NaLiO [P63/mmc]
functional: r2SCAN
calculated minimum direct band gap: 3.546 eV

PtPdNi2 [C2/m]
functional: BLYP
calculated band gap: 0.00 eV

copper manganese tin selenide [Fmm2]
functional: CHGNet 0.3.0 (machine-learned potential)
cell volume per atom: 24.2 A^3/atom

Pb2SbI [P3m1]
functional: PBE
calculated band gap: 0.35 eV

Pt4CoAl3 [P3m1]
functional: PET-OMat-S (machine-learned potential)
cell volume per atom: 14.7 A^3/atom

ordered Ge0.5Si2.5N4 [I-4], under biaxial strain of +0.8% in the (001) plane
functional: GFN1-xTB (tight binding)
remark: doubtful
direction-averaged hole mass mh (harmonic mean): 2.438 mₑ

RuNiBr6, 2D sheet
functional: PBE
calculated band gap: 0.30 eV

Lu2Ru2GeSi [Pmn21]
functional: PBE
ΔHf: -0.75 eV atom⁻¹

BaMnSb2 [I4/mmm]
functional: PBEsol
cell volume per atom: 28.8 A^3/atom
lab value: volume 31.22 Å³/atom (diffraction)

NbMoTe4, 2D sheet
functional: PET-MAD-S 1.6 (machine-learned potential)
in-plane ⟨Y2D⟩: 52.91 N/m

wurtzite aluminum antimonide, under biaxial strain of +2.4% in the (0001) plane
functional: PBEsol
elastic strain energy: 11.94 meV atom⁻¹
average in-plane normal stress (+ tensile, − compressive): 2.652 GPa

B2 MgAg [Pm-3m]
functional: PBEsol
remark: without LO-TO splitting
ω_max(Γ): 210 cm^-1